First-principles data

HoScS3 (R32) / r2SCAN+rVV10 (remark: 4f moments left out) / magnetic moment 0.00 μB per atom
Be7B2C3 (R3m) / GGA-PBE / density 2.47 g/cm³ / energy above competing phases 38 meV/atom / cohesive energy 5.32 eV/atom
LuVB4 (Cmmm) / r²SCAN (remark: metallic, and in good metals electrons carry most of the heat) / Debye mean of the sound speeds 5.69 km/s / highest sound speed in any direction 8.46 km/s / lowest sound speed in any direction 4.69 km/s / acoustic impedance of a polycrystal 62.4 MRayl / least lattice thermal conductivity at 300 K by Cahill's model 1.62 W/(m K)
CoAlSb2Se6 (Pmn21) / r2SCAN+rVV10 / density 5.90 g/cm³ / energy above competing phases 19 meV/atom / cohesive energy 3.52 eV/atom
AgSn3SbTe5 (R3m) / r2SCAN+rVV10 / energy above competing phases 17 meV/atom
BaGe2P2 (I41/amd) / HSE / theoretical least direct gap 1.12 eV
ScPdBe (P63/mmc), NSP calculation / r²SCAN / shear modulus 23 GPa / Young's modulus 64 GPa
Na2ZnSi (Cmcm) / r²SCAN / formation energy -0.10 eV per atom
GdPb3 (Pm-3m) / GGA-PBE / formation energy -0.34 eV per atom; vs measured: formation enthalpy -180 kJ/mol (powder, direct calorimetry)
Cs3SbO3 (P213) / HSEsol / magnetic moment 0.00 μB per atom
Cu2SiS3 (Imm2) / r²SCAN / volume 17.4 Å³ per atom
betaII-Li3VO4, ion: Li, by: vacancy / the learned potential PET-MAD (on structures that it relaxed and DFT didn't) / migration barrier for Li by vacancies, by a learned potential 0.54 eV / migration barrier for Li by vacancies in all three directions, by a learned potential 0.63 eV